Relaxed structures from a DFT study of interstitial Ag in YOF (R-3m)

They can include metastable forms and reference structures, such as a clean host or a free molecule. Learned potentials proposed many of the starting structures, and made any amorphous part.

A periodic cell (AgF44O44Y44, charge -1), relaxed in r2SCAN:
133
Lattice="-1.8981 -1.0959 12.5995 -11.3886 2.1917 -6.2998 3.7962 -10.9587 -6.2998" pbc="T T T"
O -7.605 -8.768 -10.31
O -7.53 -4.423 -8.775
O -5.689 -7.69 -8.613
Y -5.699 -5.492 -8.062
Y -7.595 -8.774 -8.041
Y -3.802 -8.767 -8.044
F -1.919 -9.871 -7.001
F -7.542 -6.617 -7.038
F -3.803 -6.597 -7.015
F -8.203 -3.997 -6.519
F -7.615 -8.796 -5.613
F -3.824 -8.803 -5.644
F -0.016 -8.784 -5.637
F -5.687 -5.509 -5.632
F -1.927 -5.488 -5.644
F -9.489 1.07 -5.58
F -9.477 -5.833 -5.541
F -7.496 -2.037 -5.489
Y -1.915 -9.889 -4.583
Y 1.893 -9.861 -4.564
Y -7.583 -6.616 -4.556
Y -3.83 -6.595 -4.604
Y -0.015 -6.589 -4.613
Y -5.677 -3.292 -4.564
Y -9.255 -3.289 -4.472
Y -7.596 0.024 -4.549
O -1.946 -7.707 -4.078
O 1.905 -7.689 -4.056
O -5.71 -7.723 -4.037
O -3.809 -4.393 -4.037
O -9.551 -1.13 -4.019
O -5.663 -1.075 -3.965
O -7.484 -4.456 -3.911
O -0.065 -6.596 -2.461
O -3.857 -6.606 -2.371
O -1.99 -3.237 -2.352
O -5.684 -9.879 -2.3
O -1.929 -9.889 -2.329
O 1.902 -9.86 -2.291
O -7.571 -6.618 -2.263
O -5.687 -3.276 -2.276
O -11.39 -0.002 -2.273
O -7.62 -0.009 -2.3
O -3.789 0.013 -2.268
O -9.429 -3.296 -2.21
Y -0.093 -4.25 -1.855
Y -1.929 -7.685 -1.814
Y -3.817 -4.397 -1.753
Y -0.014 -10.932 -1.727
Y -9.478 -7.707 -1.722
Y -5.686 -7.703 -1.748
Y 1.991 -7.668 -1.75
Y -7.549 -4.417 -1.681
Y -9.507 -1.099 -1.724
Y -5.688 -1.099 -1.722
Y -1.907 -1.08 -1.73
F -2.096 -5.585 -0.81
F 0.06 -2.082 -0.806
F -7.577 -8.823 -0.681
F -3.775 -8.777 -0.698
F -0.062 -8.781 -0.738
F -9.477 -5.508 -0.708
F -5.663 -5.489 -0.674
F -7.562 -2.179 -0.655
F -3.81 -2.185 -0.663
F -9.504 1.091 -0.688
Ag 0.369 -6.138 -0.043
F -0.84 -3.862 0.423
F 0.004 -10.938 0.695
F -9.466 -7.697 0.678
F -5.665 -7.691 0.658
F -1.895 -7.676 0.726
F -7.574 -4.396 0.687
F -3.795 -4.362 0.714
F -9.501 -1.106 0.667
F -5.692 -1.09 0.703
F -1.901 -1.113 0.689
Y -7.586 -8.785 1.724
Y -3.784 -8.756 1.728
Y -9.476 -5.503 1.668
Y -5.682 -5.487 1.738
Y -11.374 -2.222 1.725
Y -7.605 -2.207 1.743
Y -0.054 -2.193 1.745
Y -9.497 1.066 1.725
Y 0.006 -8.798 1.781
Y -1.928 -5.421 1.77
Y -3.808 -2.183 1.763
O -7.543 -6.612 2.245
O -1.911 -9.874 2.304
O -5.682 -9.849 2.292
O -3.796 -6.568 2.294
O -9.485 -3.294 2.271
O -5.706 -3.291 2.299
O -11.383 -0.044 2.307
O -7.611 -0.028 2.284
O -3.793 0.01 2.294
O 1.903 -9.927 2.366
O 0.016 -6.571 2.38
O -1.984 -3.241 2.455
O -3.797 -8.767 4.005
O -0.002 -8.793 4.034
O -5.693 -5.484 4.006
O -1.91 -5.477 4.038
O -11.377 -2.285 4.018
O -7.612 -2.217 4.026
O -3.856 -2.154 4.057
Y -1.905 -9.864 4.573
Y -3.798 -6.579 4.564
Y 0.01 -6.575 4.574
Y -9.477 -3.377 4.598
Y -5.709 -3.284 4.566
Y -1.927 -3.264 4.62
Y -11.373 -0.028 4.563
Y -7.604 -0.022 4.563
F 0.01 -10.972 5.631
F -1.901 -7.677 5.587
F -7.558 -4.396 5.611
F -3.82 -4.376 5.616
F -0.011 -4.387 5.62
F -9.509 -1.101 5.598
F -5.727 -1.068 5.641
F -1.911 -1.08 5.611
F 0.006 -6.588 6.978
F -5.71 -3.27 6.981
F -1.909 -3.256 6.992
F -7.622 0.003 6.991
Y -3.833 -4.361 7.988
Y -5.702 -1.087 8.045
Y -1.901 -1.105 8.051
O -1.932 -5.44 8.497
O -3.811 -2.173 8.58
O -1.892 -1.108 10.3

A periodic cell (AgF44O44Y44, atomic moments summing to 0.9 μB), relaxed in r2SCAN:
133
Lattice="-1.8981 -1.0959 12.5995 -11.3886 2.1917 -6.2998 3.7962 -10.9587 -6.2998" pbc="T T T"
O -7.593 -8.77 -10.316
O -7.591 -4.385 -8.709
O -5.678 -7.689 -8.621
Y -7.595 -8.791 -8.05
Y -5.628 -5.519 -8.102
Y -3.786 -8.767 -8.038
F -1.901 -9.862 -6.987
F -7.594 -6.749 -7.014
F -3.758 -6.596 -7.029
F -9.642 -3.2 -7.007
Ag -7.591 -4.384 -6.3
F -7.594 -8.802 -5.576
F -3.801 -8.762 -5.619
F -0.008 -8.775 -5.631
F -5.54 -5.567 -5.593
F -1.904 -5.478 -5.615
F -7.59 -2.02 -5.585
F -9.485 1.086 -5.608
Y -5.695 -9.868 -4.565
Y -1.9 -9.866 -4.574
Y 1.891 -9.875 -4.586
Y -3.775 -6.588 -4.552
Y -0.011 -6.575 -4.585
Y -7.593 -6.651 -4.499
Y -5.628 -3.25 -4.498
Y -9.556 -3.248 -4.498
Y -7.589 0.023 -4.549
O -5.687 -7.689 -3.983
O -1.889 -7.685 -4.014
O 1.88 -7.683 -4.048
O -3.773 -4.379 -3.979
O -9.506 -1.079 -3.979
O -5.676 -1.079 -3.976
O -7.593 -4.382 -3.89
O -5.692 -9.859 -2.295
O -1.906 -9.871 -2.307
O 1.881 -9.88 -2.324
O -7.591 -6.598 -2.252
O -3.791 -6.578 -2.284
O -0.022 -6.58 -2.321
O -9.511 -3.277 -2.252
O -5.675 -3.276 -2.252
O -1.907 -3.275 -2.286
O -11.397 -0.014 -2.288
O -7.591 0.003 -2.283
O -3.789 0.002 -2.278
Y 1.832 -7.709 -1.802
Y -9.498 -7.682 -1.715
Y -5.685 -7.68 -1.717
Y -1.901 -7.681 -1.737
Y -7.591 -4.383 -1.692
Y -3.784 -4.385 -1.714
Y -0.02 -4.372 -1.748
Y -9.495 -1.085 -1.715
Y -5.687 -1.085 -1.714
Y -1.895 -1.094 -1.726
F -7.587 -8.782 -0.677
F -3.787 -8.774 -0.687
F -0.035 -8.79 -0.726
F -9.493 -5.481 -0.695
F -5.688 -5.478 -0.681
F -1.892 -5.481 -0.684
F -7.593 -2.187 -0.682
F -3.787 -2.186 -0.669
F 0.006 -2.198 -0.681
F -9.495 1.105 -0.691
F 0.001 -10.956 0.688
F 1.743 -7.757 0.712
F -9.489 -7.676 0.681
F -5.678 -7.676 0.676
F -1.89 -7.674 0.686
F -7.588 -4.381 0.696
F -3.79 -4.384 0.687
F -0.037 -4.365 0.728
F -9.495 -1.082 0.678
F -5.697 -1.094 0.684
F -1.894 -1.098 0.687
Y -7.587 -8.778 1.715
Y -3.791 -8.769 1.73
Y -9.491 -5.48 1.692
Y -5.68 -5.479 1.716
Y -1.906 -5.475 1.741
Y -11.397 -2.183 1.717
Y -7.584 -2.181 1.716
Y -3.793 -2.188 1.73
Y -0.01 -2.193 1.738
Y -0.022 -8.78 1.752
O -1.909 -9.874 2.297
O 1.889 -9.885 2.323
O -5.685 -9.849 2.288
O -7.571 -6.586 2.252
O -3.789 -6.58 2.283
O -0.024 -6.57 2.324
O -9.491 -3.265 2.253
O -5.686 -3.284 2.281
O -1.911 -3.284 2.301
O -11.39 -0.004 2.295
O -7.594 0.005 2.278
O -3.803 -0.004 2.278
O -3.783 -8.772 3.999
O -0.007 -8.771 4.019
O -5.669 -5.485 3.977
O -1.905 -5.475 4.017
O -11.395 -2.175 3.983
O -7.583 -2.17 3.977
O -3.784 -2.181 4.003
Y -5.671 -3.275 4.548
Y -9.489 -3.213 4.5
Y -1.9 -9.867 4.57
Y -3.788 -6.581 4.56
Y -0.014 -6.576 4.584
Y -1.903 -3.286 4.57
Y -11.387 0.005 4.565
Y -7.591 0.007 4.559
Y -3.805 -0.003 4.559
F 0.002 -10.962 5.616
F -1.904 -7.672 5.613
F -3.804 -4.382 5.614
F -0.015 -4.378 5.624
F -7.437 -4.297 5.588
F -9.488 -1.061 5.576
F -5.694 -1.098 5.611
F -1.898 -1.088 5.615
F -0.006 -6.576 6.981
F -5.659 -3.265 7.026
F -1.906 -3.28 6.986
F -7.591 -0.008 6.984
Y -3.792 -4.375 8.037
Y -5.685 -1.093 8.041
Y -1.898 -1.103 8.041
O -1.902 -5.477 8.583
O -3.787 -2.185 8.607
O -1.896 -1.101 10.322

A periodic cell (AgF44O44Y44, charge +2, atomic moments summing to 0.9 μB), relaxed in r2SCAN:
133
Lattice="-1.8981 -1.0959 12.5995 -11.3886 2.1917 -6.2998 3.7962 -10.9587 -6.2998" pbc="T T T"
O -7.599 -8.763 -10.312
O -5.68 -7.695 -8.61
O -7.593 -4.385 -8.412
Y -5.554 -5.563 -8.103
Y -7.598 -8.794 -8.044
Y -3.776 -8.784 -8.031
F -1.892 -9.863 -6.979
F -7.595 -6.642 -6.962
F -3.771 -6.59 -7.003
F -9.544 -3.253 -6.959
Ag -7.592 -4.384 -6.3
F -7.593 -8.796 -5.598
F -3.801 -8.764 -5.614
F 0.012 -8.754 -5.602
F -9.549 -5.508 -5.637
F -5.64 -5.513 -5.641
F -1.899 -5.48 -5.613
F -7.589 -2.125 -5.636
F -9.49 1.104 -5.614
Y -1.897 -9.861 -4.566
Y 1.889 -9.883 -4.587
Y -3.778 -6.591 -4.556
Y -0.02 -6.565 -4.583
Y -7.587 0.027 -4.555
Y -7.595 -6.739 -4.496
Y -9.631 -3.204 -4.496
Y -5.551 -3.203 -4.498
O -7.591 -4.382 -4.187
O -5.689 -7.693 -3.987
O -1.901 -7.67 -4.01
O 1.922 -7.656 -4.002
O -3.77 -4.381 -3.991
O -9.505 -1.072 -3.989
O -5.675 -1.073 -3.988
O -5.693 -9.858 -2.288
O -1.902 -9.858 -2.295
O 1.879 -9.885 -2.312
O -3.804 -6.574 -2.288
O -0.027 -6.577 -2.308
O -7.599 -6.542 -2.293
O -9.462 -3.305 -2.295
O -5.718 -3.302 -2.298
O -1.896 -3.288 -2.289
O -11.391 -0.002 -2.29
O -7.587 -0.004 -2.287
O -3.791 0.005 -2.283
Y 1.754 -7.755 -1.801
Y -9.515 -7.683 -1.717
Y -5.682 -7.679 -1.711
Y -1.921 -7.674 -1.73
Y -7.587 -4.38 -1.685
Y -3.777 -4.393 -1.716
Y -0.019 -4.368 -1.744
Y -9.488 -1.075 -1.714
Y -5.686 -1.075 -1.713
Y -1.9 -1.097 -1.734
F -3.803 -8.757 -0.678
F -0.027 -8.782 -0.702
F -7.598 -8.748 -0.694
F -9.49 -5.477 -0.658
F -5.696 -5.476 -0.685
F -1.898 -5.478 -0.686
F -7.59 -2.194 -0.686
F -3.809 -2.204 -0.697
F 0.004 -2.195 -0.685
F -9.492 1.088 -0.684
F 0 -10.953 0.688
F -9.494 -7.668 0.687
F -5.713 -7.662 0.697
F -1.894 -7.671 0.689
F -7.592 -4.385 0.659
F -3.801 -4.387 0.684
F -0.026 -4.369 0.703
F -9.486 -1.115 0.696
F -5.698 -1.099 0.682
F -1.905 -1.096 0.679
Y -7.596 -8.787 1.715
Y -3.794 -8.766 1.74
Y -0.023 -8.776 1.748
Y -9.496 -5.482 1.685
Y -5.677 -5.472 1.718
Y -1.924 -5.476 1.737
Y -11.401 -2.183 1.713
Y -7.569 -2.18 1.718
Y -3.796 -2.19 1.727
Y -0.02 -2.175 1.731
Y -9.479 1.072 1.74
O -5.693 -9.86 2.29
O -1.896 -9.857 2.3
O 1.886 -9.886 2.311
O -7.621 -6.557 2.295
O -3.799 -6.576 2.287
O -0.024 -6.569 2.313
O -9.485 -3.321 2.294
O -5.697 -3.292 2.283
O -1.906 -3.283 2.292
O -11.39 -0.005 2.289
O -7.588 -0.002 2.287
O -3.802 -0.005 2.283
O -3.789 -8.771 4.009
O 0.003 -8.762 4.018
O -5.67 -5.485 3.988
O -1.896 -5.478 4.014
O -11.395 -2.17 3.988
O -7.58 -2.167 3.989
O -3.798 -2.196 4.001
Y -9.488 -3.124 4.497
Y -1.899 -9.864 4.574
Y -3.771 -6.578 4.564
Y -0.018 -6.582 4.583
Y -5.672 -3.278 4.553
Y -1.901 -3.288 4.561
Y -11.401 0.024 4.561
Y -7.581 0.025 4.568
Y -3.815 -0.023 4.561
F 0.002 -10.956 5.618
F -1.894 -7.668 5.617
F -7.535 -4.353 5.637
F -3.801 -4.384 5.612
F 0.017 -4.391 5.603
F -9.49 -1.067 5.6
F -5.695 -1.1 5.612
F -1.903 -1.096 5.61
F 0.001 -6.577 6.985
F -5.668 -3.272 7.002
F -1.891 -3.295 6.978
F -7.588 0.002 6.99
Y -3.774 -4.38 8.03
Y -5.676 -1.072 8.039
Y -1.91 -1.12 8.033
O -1.891 -5.479 8.588
O -3.793 -2.195 8.595
O -1.903 -1.094 10.314

A periodic cell (AgF22O22Y22, charge -1), relaxed in r2SCAN with forces of up to 0.15 eV/Å left:
67
Lattice="7.5924 -6.5752 0 -7.5924 -2.1917 6.2998 -1.8981 -7.6711 -6.2998" pbc="T T T"
F -0.071 -8.839 -5.653
Y 1.933 -9.96 -4.62
Y -1.892 -9.941 -4.52
Y 3.909 -13.191 -4.276
O 1.867 -7.751 -4.053
O 0.011 -10.986 -3.974
O 3.741 -11.051 -3.857
O -1.849 -7.759 -3.895
O 5.688 -10.042 -2.418
O 0.008 -13.225 -2.323
O -5.683 -9.92 -2.302
O -1.906 -9.946 -2.257
O 1.923 -9.881 -2.281
O 0.02 -6.629 -2.305
O -3.767 -6.645 -2.103
Y 0.037 -11.005 -1.768
Y 1.94 -7.696 -1.793
Y -0.012 -4.454 -1.81
Y -3.8 -11.128 -1.684
Y 3.79 -10.985 -1.671
Y -5.723 -7.752 -1.716
Y -1.857 -7.776 -1.677
F -1.703 -12.068 -0.766
F 3.906 -8.778 -0.759
F 1.907 -5.491 -0.819
F -0.079 -2.25 -0.773
F 1.884 -12.103 -0.702
F -7.63 -8.842 -0.741
F -3.788 -8.85 -0.72
F 0.03 -8.783 -0.702
F -1.845 -5.503 -0.686
Ag 5.188 -5.879 -0.486
F -3.645 -13.05 -0.033
F 0.047 -10.969 0.633
F -5.729 -7.767 0.627
F 1.977 -7.673 0.63
F -3.878 -10.872 0.703
F -1.904 -7.715 0.675
F -3.788 -4.358 0.655
F 0.052 -4.405 0.659
F 3.584 -4.343 0.692
F -1.815 -14.427 0.762
F -1.834 -1.267 0.928
Y -2.021 -12.233 1.551
Y -3.828 -8.801 1.645
Y -5.772 -5.478 1.645
Y -7.585 -8.862 1.726
Y 0.026 -8.795 1.66
Y -1.883 -5.513 1.654
Y 1.919 -5.518 1.738
Y 3.852 -8.796 1.756
O -1.886 -9.985 2.108
O -3.878 -6.565 2.141
O 1.915 -9.86 2.235
O -7.603 -6.645 2.203
O 0.011 -6.618 2.236
O 3.843 -6.588 2.332
O -1.882 -3.39 2.328
O -3.817 -8.809 3.824
O -1.949 -5.574 3.82
O -0.018 -8.825 3.884
O -5.811 -5.453 3.894
Y -1.838 -10.098 4.267
Y -3.925 -6.483 4.347
Y -5.74 -3.291 4.515
Y -0.105 -6.62 4.559
F -3.933 -4.397 5.497

A periodic cell (AgF22O22Y22, charge -1), relaxed in r2SCAN with forces of up to 0.23 eV/Å left:
67
Lattice="7.5924 -6.5752 0 -7.5924 -2.1917 6.2998 -1.8981 -7.6711 -6.2998" pbc="T T T"
F -0.009 -8.793 -5.575
Y 3.813 -13.097 -4.575
Y -1.84 -9.832 -4.592
Y 1.932 -9.803 -4.546
O -1.831 -7.536 -4.142
O 0.091 -10.984 -4.042
O 3.804 -10.99 -3.891
O 1.916 -7.654 -3.851
O -1.646 -9.724 -2.457
O 1.923 -9.817 -2.253
O 5.712 -9.829 -2.264
O -3.772 -6.601 -2.257
O 0.109 -6.447 -2.348
O 0.132 -13.139 -2.24
Y -1.773 -7.491 -1.942
Y -3.99 -11.02 -1.751
Y 0.07 -10.947 -1.768
Y 3.803 -10.951 -1.698
Y 1.91 -7.634 -1.656
Y 5.71 -7.624 -1.726
Y 0.029 -4.309 -1.735
Y -5.619 -7.744 -1.649
F -1.843 -11.98 -0.827
F -7.715 -8.692 -0.687
F 3.816 -8.743 -0.691
F -1.858 -5.459 -0.691
F 0.011 -2.107 -0.71
F 1.954 -11.955 -0.644
F 0.034 -8.581 -0.63
F 1.901 -5.409 -0.626
Ag -2.533 -9.395 -0.245
F -5.584 -9.652 -0.025
F -1.912 -14.092 0.667
F -3.788 -11.399 0.662
F -0.026 -10.863 0.671
F 5.722 -7.662 0.678
F 1.948 -7.618 0.723
F -5.646 -7.435 0.736
F -3.733 -4.331 0.718
F -0.004 -4.306 0.678
F 3.88 -4.348 0.68
F -1.771 -7.466 1.024
Y -7.457 -8.723 1.639
Y 3.829 -8.71 1.687
Y -1.895 -12.047 1.782
Y 0.015 -8.681 1.782
Y 1.995 -5.456 1.781
Y -5.704 -5.364 1.762
Y -1.855 -5.406 1.772
Y -3.935 -8.619 1.875
O -1.948 -9.836 2.313
O 1.892 -9.79 2.287
O -7.571 -6.513 2.275
O 3.869 -6.548 2.292
O -1.859 -3.231 2.32
O -3.832 -6.46 2.367
O 0.11 -6.46 2.357
O -3.821 -2.17 3.857
O -0.005 -8.712 4.004
O -1.902 -5.497 4.021
O -5.717 -5.398 4.026
O -3.785 -8.703 4.12
Y -3.81 -6.532 4.609
Y 0.041 -6.495 4.582
Y -5.677 -3.199 4.597
F -1.844 -7.646 5.639
F -3.873 -4.431 5.556

A periodic cell (AgF22O22Y22, charge +4, atomic moments summing to 0.9 μB), relaxed in r2SCAN with forces of up to 0.15 eV/Å left:
67
Lattice="7.5924 -6.5752 0 -7.5924 -2.1917 6.2998 -1.8981 -7.6711 -6.2998" pbc="T T T"
F 0.025 -8.807 -5.614
Y 3.769 -13.184 -4.523
Y -1.885 -9.88 -4.534
Y 1.869 -9.88 -4.534
O -0.023 -10.994 -3.994
O 3.761 -10.987 -4.012
O -1.923 -7.697 -4.038
O 1.906 -7.664 -3.962
O -0.073 -13.203 -2.324
O -5.737 -9.891 -2.306
O -1.934 -9.877 -2.279
O 1.848 -9.876 -2.298
O 5.651 -9.838 -2.319
O -3.844 -6.59 -2.253
O -0.037 -6.611 -2.279
Y -0.045 -10.987 -1.757
Y 3.716 -10.982 -1.756
Y -3.813 -10.935 -1.753
Y -5.729 -7.68 -1.756
Y -1.945 -7.682 -1.767
Y -0.035 -4.42 -1.756
Y 1.817 -7.717 -1.734
Y -1.791 -14.237 -1.503
Y 5.699 -7.837 -1.498
F -1.936 -5.406 -0.754
F -5.623 -12.056 -0.696
F -2.018 -12.106 -0.731
F 1.802 -12.059 -0.674
F -7.611 -8.809 -0.657
F -3.896 -8.844 -0.748
F 0.026 -8.813 -0.716
F 3.713 -8.68 -0.703
F 1.904 -5.56 -0.728
F -0.008 -2.254 -0.641
F -1.986 -7.666 0.517
F -3.855 -4.361 0.648
F -3.744 -10.952 0.739
F -0.142 -11 0.705
F -5.744 -7.673 0.67
F 1.826 -7.64 0.733
F 0.014 -4.509 0.703
F 3.698 -4.383 0.725
F -1.864 -14.211 0.76
F 5.661 -7.789 0.758
Y 0.117 -8.893 1.543
Y -3.97 -8.82 1.515
Y -1.969 -5.356 1.5
Y -5.766 -5.51 1.725
Y 1.901 -5.481 1.749
Y -1.948 -12.121 1.76
Y -7.626 -8.805 1.766
Y 3.763 -8.772 1.766
O -3.782 -6.614 2.233
O 1.862 -9.909 2.292
O -1.908 -9.592 2.342
O -0.276 -6.772 2.333
O -7.616 -6.592 2.315
O 3.76 -6.584 2.288
O -1.922 -3.357 2.325
Ag -1.93 -7.69 3.148
O -3.577 -8.604 3.971
O -1.956 -5.795 3.966
O -5.725 -5.477 4.018
O -0.082 -8.768 4.072
Y -5.689 -3.3 4.583
Y -3.982 -6.494 4.769
F -1.873 -7.713 5.794

A periodic cell (AgF44O44Y44, charge +4, atomic moments summing to 0.9 μB), relaxed in r2SCAN:
133
Lattice="-1.8981 -1.0959 12.5995 -11.3886 2.1917 -6.2998 3.7962 -10.9587 -6.2998" pbc="T T T"
O -7.593 -8.775 -10.291
O -5.72 -7.675 -8.571
O -7.59 -4.382 -8.585
Y -7.618 -8.756 -8.011
Y -3.892 -8.818 -8.003
Y -5.74 -5.478 -8.026
F -1.92 -9.77 -7.051
F -7.632 -6.554 -6.957
F -3.753 -6.642 -7.042
F -9.471 -3.282 -6.977
F -7.594 -8.784 -5.62
F -3.814 -8.777 -5.626
F 0.004 -8.835 -5.569
F -5.652 -5.504 -5.646
F -1.924 -5.454 -5.607
F -9.531 -5.416 -5.562
F -7.598 -2.183 -5.593
F -9.466 1.114 -5.577
Y -5.707 -9.874 -4.565
Y -1.927 -9.868 -4.552
Y -7.545 -6.58 -4.577
Y -5.668 -3.302 -4.592
Y -9.395 -3.241 -4.599
Y -7.586 -0.007 -4.561
Y 1.906 -9.878 -4.528
Y -3.798 -6.589 -4.548
Y 0.008 -6.58 -4.53
O -5.694 -7.676 -4.018
O -1.896 -7.669 -4.037
O 1.903 -7.675 -4.005
O -7.565 -4.383 -4.032
O -3.786 -4.379 -4.021
O -9.479 -1.095 -4.008
O -5.68 -1.107 -4.023
O -5.707 -9.867 -2.303
O -1.915 -9.857 -2.3
O 1.889 -9.87 -2.282
O -7.594 -6.582 -2.306
O -3.8 -6.575 -2.298
O 0 -6.581 -2.266
O -9.51 -3.323 -2.344
O -5.693 -3.283 -2.312
O -1.879 -3.283 -2.298
O -11.402 0.007 -2.281
O -7.604 -0.005 -2.294
O -3.786 0.024 -2.324
Y -5.7 -7.673 -1.768
Y -1.904 -7.67 -1.772
Y 1.902 -7.661 -1.755
Y -7.549 -4.396 -1.755
Y -3.802 -4.372 -1.776
Y 0.03 -4.382 -1.751
Y -9.419 -7.722 -1.716
Y -9.496 -1.093 -1.742
Y -5.709 -1.122 -1.746
Y -1.866 -1.133 -1.719
F -7.586 -8.76 -0.676
F -3.859 -8.795 -0.73
F 0.028 -8.795 -0.696
F -9.465 -5.511 -0.684
F -5.696 -5.474 -0.696
F -1.902 -5.415 -0.733
F -7.615 -2.213 -0.725
F -3.796 -2.174 -0.71
F -9.485 1.084 -0.71
F 0.012 -2.235 -0.639
F -1.965 -7.64 0.54
F -9.533 -1.12 0.643
F -5.705 -1.055 0.636
F -0.064 -10.971 0.725
F -9.487 -7.679 0.693
F -5.717 -7.643 0.682
F 0.023 -4.479 0.746
F -7.597 -4.394 0.673
F -3.827 -4.37 0.668
F -1.898 -1.118 0.707
Y -3.955 -8.796 1.521
Y -1.948 -5.323 1.515
Y 0.182 -8.882 1.557
Y -5.764 -5.432 1.714
Y -7.614 -2.185 1.708
Y -3.827 -2.158 1.716
Y 0.016 -2.169 1.743
Y -7.634 -8.758 1.752
Y -9.482 -5.481 1.765
Y -11.375 -2.185 1.768
O 1.931 -9.89 2.293
O -5.673 -9.832 2.343
O -1.872 -9.588 2.334
O -0.245 -6.75 2.339
O -7.589 -6.572 2.303
O -3.758 -6.59 2.255
O -9.476 -3.286 2.3
O -5.711 -3.272 2.268
O -1.907 -3.315 2.321
O -11.386 -0.011 2.306
O -7.613 -0.009 2.274
O -3.814 -0.008 2.295
Ag -1.896 -7.672 3.148
O -0.036 -8.755 4.041
O -3.547 -8.594 3.957
O -1.922 -5.757 3.962
O -5.725 -5.455 4.004
O -11.367 -2.186 4.023
O -7.593 -2.184 3.991
O -3.799 -2.187 3.991
Y -5.721 -3.238 4.545
Y -7.605 -0.01 4.529
Y -3.823 -0.003 4.537
Y -9.476 -3.28 4.563
Y -1.905 -3.196 4.581
Y -11.365 -0.01 4.589
Y -3.975 -6.463 4.74
Y -1.846 -10.022 4.782
Y 0.161 -6.55 4.777
F -0.075 -4.421 5.55
F 0.032 -10.976 5.629
F -7.589 -4.37 5.618
F -3.73 -4.374 5.572
F -5.706 -1.096 5.613
F -1.937 -1.102 5.624
F -9.447 -1.076 5.654
F -1.827 -7.706 5.757
F 0.065 -6.551 7.028
F -5.653 -3.284 6.972
F -1.884 -3.289 6.984
F -7.516 0.033 7.047
Y -5.686 -1.191 8.015
Y -3.768 -4.384 8.059
Y -1.869 -1.149 8.052
O -1.879 -5.489 8.595
O -3.792 -2.2 8.605
O -1.879 -1.115 10.328

A periodic cell (AgF44O44Y44, charge +4, atomic moments summing to 0.9 μB), relaxed in r2SCAN:
133
Lattice="-1.8981 -1.0959 12.5995 -11.3886 2.1917 -6.2998 3.7962 -10.9587 -6.2998" pbc="T T T"
O -7.55 -8.754 -10.328
O -5.589 -7.63 -8.623
O -7.61 -4.38 -8.587
Y -3.723 -8.775 -8.058
Y -7.348 -8.642 -7.98
Y -5.691 -5.464 -8.042
F -1.886 -9.853 -7.004
F -7.561 -6.574 -7.007
F -3.778 -6.575 -7.003
F -9.534 -3.299 -6.963
F -7.767 -8.887 -5.756
F 0.009 -8.855 -5.571
F -3.779 -8.786 -5.621
F -9.489 -5.502 -5.63
F -5.702 -5.491 -5.616
F -1.892 -5.471 -5.632
F -7.645 -2.179 -5.582
F -9.465 1.084 -5.629
Y 1.973 -9.758 -4.702
Y -5.712 -9.875 -4.568
Y -1.95 -9.833 -4.595
Y -7.601 -6.563 -4.556
Y -3.821 -6.584 -4.609
Y -0.008 -6.577 -4.574
Y -7.571 0 -4.578
Y -9.491 -3.298 -4.542
Y -5.74 -3.313 -4.517
O -5.74 -7.709 -4.064
O -1.906 -7.668 -4.038
O 1.917 -7.725 -3.971
O -7.623 -4.397 -3.989
O -3.809 -4.395 -4.024
O -9.534 -1.068 -3.964
O -5.695 -1.095 -4.018
O -5.691 -9.87 -2.301
O -1.96 -9.827 -2.337
O -7.566 -6.567 -2.283
O -3.827 -6.589 -2.339
O 0.009 -6.585 -2.308
O -9.473 -3.275 -2.271
O -5.72 -3.297 -2.283
O -1.893 -3.302 -2.304
O -7.6 -0.008 -2.307
O -3.788 0.01 -2.299
O 1.917 -10.056 -2.14
O -11.538 0.093 -2.149
Y -5.696 -7.684 -1.757
Y -1.941 -7.617 -1.765
Y -3.809 -4.421 -1.792
Y -5.714 -1.082 -1.782
Y -1.882 -1.097 -1.805
Y -9.448 -7.665 -1.736
Y 1.899 -7.635 -1.71
Y -7.582 -4.391 -1.705
Y -0.016 -4.398 -1.748
Y -9.448 -1.109 -1.71
Y -0.208 -10.765 -1.575
F -3.81 -2.209 -0.866
F -7.581 -8.78 -0.69
F -3.785 -8.766 -0.697
F -0.034 -8.726 -0.7
F -9.444 -5.467 -0.654
F -5.662 -5.478 -0.658
F -1.909 -5.496 -0.703
F -7.588 -2.154 -0.656
F 0.018 -2.203 -0.689
F -9.452 1.11 -0.7
F -1.891 -1.096 0.563
F 0.088 -10.929 0.677
F -9.465 -7.651 0.674
F -5.679 -7.68 0.674
F -1.887 -7.652 0.691
F -3.722 -4.363 0.675
F -0.079 -4.353 0.734
F -9.521 -1.092 0.676
F -5.628 -1.041 0.663
F -7.511 -4.326 0.763
Y -3.763 -2.178 1.321
Y 0.124 -2.199 1.608
Y -7.533 -8.759 1.693
Y -3.765 -8.792 1.702
Y -5.684 -5.574 1.72
Y -9.471 -5.46 1.747
Y -1.893 -5.55 1.722
Y -7.685 -2.147 1.737
Y 0.034 -8.763 1.764
Y -11.396 -2.202 1.771
O -5.681 -3.267 2.179
O -5.661 -9.875 2.266
O -1.862 -9.867 2.271
O 1.928 -9.867 2.312
O -7.583 -6.579 2.278
O -3.798 -6.586 2.285
O 0.013 -6.58 2.301
O -9.506 -3.276 2.299
O -11.384 -0.003 2.309
O -7.608 -0.005 2.279
O -1.95 -3.12 2.408
O -3.649 -0.122 2.396
O -4.752 -2.651 3.17
Ag -1.928 -1.117 3.28
O -3.766 -8.775 3.98
O 0.035 -8.777 4.017
O -1.88 -5.571 3.991
O -5.725 -5.448 4.008
O -11.406 -2.203 4.02
O -7.609 -2.241 4.019
Y -1.879 -9.864 4.548
Y -3.817 -6.625 4.563
Y 0.054 -6.642 4.585
Y -9.542 -3.289 4.584
Y -11.373 -0.005 4.558
Y -7.641 -0.011 4.562
Y -1.828 -3.576 4.736
Y -5.886 -3.389 4.845
F -3.206 -1.859 5.202
F 0.024 -10.94 5.607
F -1.889 -7.717 5.629
F -3.807 -4.388 5.588
F 0.026 -4.436 5.618
F -9.489 -1.104 5.605
F -5.694 -1.107 5.597
F -7.688 -4.422 5.685
F 0.007 -6.612 7.006
F -1.841 -3.255 6.986
F -7.567 -0.015 6.965
F -5.717 -3.303 7.052
Y -3.8 -4.41 8.055
Y -5.693 -1.091 8.057
Y -1.897 -1.101 8.111
O -1.902 -5.487 8.578
O -3.791 -2.198 8.569
O -1.89 -1.101 10.312
